DFT results

Calculations on K₂Ca₂PAs (P4mm, #99) with DFT-PBEsol yield a lattice parameter along the a axis of 5.018 Å, a lattice parameter c of 7.495 Å, a crystallographic density D_x of 2.325 g/cm3 and a mean NN distance of 2.995 Å. Calculations on cadmium mercury fluoride (CdHg₃F₈) (Pm, #6) with DFT-PBEsol yield a transverse sound velocity v_t of the polycrystalline aggregate of 1.364 km s⁻¹ and a θ_D from elastic constants of 195.5 K. With DFT-r2SCAN, we obtain for Zr2Ni2Sn (Cmmm) a longest Ni–X distance (X = first-shell neighbor) of 2.705 Å. Calculations on AgICl₆ (Fm3̄m, #225) with SevenNet-0 (machine-learned potential) yield a G_VRH of 2.21 GPa, an isotropic Young's modulus in the Voigt–Reuss–Hill (VRH) scheme of 6.46 GPa, an elastic stiffness coefficient c11 of 29.36 GPa, an elastic stiffness coefficient c12 of 25.98 GPa, an elastic stiffness coefficient c44 of 2.65 GPa and a Poisson's ratio ν_H in the Hill approximation of 0.460. With DFT (LDA), we obtain for AlN (F-43m) a calculated band-gap energy of 3.24 eV. Experiment gives it a band gap of 5.34 eV (zincblende). Calculations on magnesium zinc tin oxide (MgZnSn₂O₆) (Imm2, #44) with DFT-PBEsol yield a calculated band-gap energy of 0.83 eV. Calculations on PbGe₃Si₂N₈ (R3m, #160) with DFT-HSE06 yield a calculated band-gap energy of 2.99 eV. With DFT-HSE06, we obtain for cubic perovskite strontium ferrate(IV) (ε = +4.5% along [001], all other strain components zero) a lowest q = 0 optical phonon frequency ν_opt (minus sign if imaginary) of 93.66 1/cm. Calculations on In₂Al₅Sb₄As₃ (R3m, #160) with GW (G₀W₀@PBEsol) yield a calculated E_g^dir of 1.062 eV. Calculations on scandium cobalt boride (ScCo₃B₂) (P6/mmm, #191) with TM yield a mean atomic volume of 10.0 Å^3/atom. Experiment gives it a volume of 10.23 Å³/atom (diffraction). With DFT-HSE06, we obtain for indium aluminum antimonide (InAlSb₂) (P3m1, #156) (+1.5% equibiaxial strain in (112̄0)) a calculated E_g^dir of 0.667 eV. With SOGGA, we obtain for yttrium rhodium phosphide (YRh₄P₃) (P4/mmm, #123) a formation energy from the elements of -1.07 eV/atom.